When the (1 0 0) facet of PdNiGe<sub>2</sub> (space group Pmn2<sub>1</sub>) (5.3 Å thick film) is calculated with PBE (remark: doubtful: it includes the strain energy of another functional's geometry), the specific surface energy is 1.17 J m⁻².
Measurements on undoped AlAs (zinc blende, F-43m) find a band gap of 2.1 eV (photoresponse of surface barrier contact). We ran r²SCAN0 on a neutral Al vacancy in zinc-blende AlAs (space group F-43m) (32-atom cell) (remark: doubtful: the moment doesn't fit the electron count, so bands are partly filled on this k-mesh) and found that its calculated largest energy gap near the Fermi level is 1.664 eV, its calculated electronic gap between occupied and empty levels is 0.000 eV, its cell spin magnetic moment is 0.750 μ_B and its maximum local spin moment is 0.091 μ_B.